DFT results

Ni2PdCu5 in #139 by DFT (PBEsol) => DOS near EF (about ±0.2 eV) 0.713 states/eV per atom, Hill shear modulus 66.15 GPa, E_Hill 177.6 GPa, elastic stiffness c11 239.2 GPa, elastic stiffness c12 157.9 GPa, elastic stiffness c13 167.4 GPa
Ga2Ir2Cd in #127, keeping the MgIr2Ga2 lattice by rMS-RPBEl => DOS near EF (about ±0.2 eV) 0.251 states/eV per atom
δ-Sb2Te, under uniaxial strain of +3% in the [11-20] direction, other dimensions fixed by DFT-LDA => DOS near EF (about ±0.2 eV) 0.071 states/eV per atom
Ni5AlSe2 in I4/mmm, +1.5% biaxial strain in the (001) plane by r²SCAN+D3(BJ) => DOS near EF (about ±0.2 eV) 0.548 states/eV per atom, E(ε) − E(0) 2.867 meV per atom, average in-plane stress (σxx + σyy)/2 (tensile > 0) 2.058 GPa
K2MoF6 in P-3m1 by DFT-LDA => DOS near EF (about ±0.2 eV) 0.786 states/eV per atom, spin polarisation of the electronic states near the Fermi level 100 %, maximum site-projected spin moment 1.587 Bohr magnetons
Ag5Ge in Amm2 by DFT (PBEsol) => DOS near EF (about ±0.2 eV) 0.318 states/eV per atom
cubic SrRuO3 in Pm-3m by r2SCAN meta-GGA => DOS near EF (about ±0.2 eV) 0.235 states/eV per atom, spin polarisation of the electronic states near the Fermi level -63.75 %, maximum site-projected spin moment 1.515 Bohr magnetons; vs experiment: SrRuO3 (Pnma): ordered moment 1.4 μB (for Ru, neutron powder diffraction)
Cr7Ge in #200, under biaxial strain of -1% in the (111) plane by HSE06 hybrid DFT => DOS near EF (about ±0.2 eV) 0.444 states/eV per atom, E(ε) − E(0) 2.338 meV per atom, average in-plane stress (σxx + σyy)/2 (tensile > 0) -3.298 GPa